| formula | space group | system | method | result | expt. |
|---|---|---|---|---|---|
| WMo2 | P-3m1 | +3.6% biaxial strain in the (0001) plane | DFT-r2SCAN | cell length a 4.632 Å; cell length c 2.659 Å; ρ_calc 12.63 g/cm3; ⟨dNN⟩ 2.659 Å; smallest first-neighbour distance of molybdenum 2.659 Å; longest Mo bond length in the first coordination shell 2.820 Å | - |
| EuBi2O4Br | P4/mmm, tetragonal | - | DFT-PBE | cell length a 3.949 Å; cell length c 9.409 Å; ρ_calc 8.077 g/cm3; ⟨dNN⟩ 2.443 Å; smallest first-neighbour distance of bismuth 2.261 Å; longest Bi bond length in the first coordination shell 2.261 Å | a = 3.901, c = 9.179 Å (diffraction) |
| Mo4S3Se4Te | P3m1, trigonal | - | rev-vdW-DF2 | cell length a 3.279 Å; cell length c 25.79 Å; ρ_calc 6.386 g/cm3; ⟨dNN⟩ 2.495 Å | - |
| B20 CoGe | - | at p = 15 GPa | DFT-PBE | cell length a 4.514 Å; ρ_calc 9.503 g/cm3; ⟨dNN⟩ 2.349 Å; smallest first-neighbour distance of germanium 2.349 Å; longest Ge bond length in the first coordination shell 2.798 Å; volume change -7.390 % | CoGe (FeSi type (B20), P213) at ambient pressure: a = 4.637 Å; CoGe (Ni3Sn4 type, C2/m) at ambient pressure: density = 8.24 g/cm³ (pycnometric) |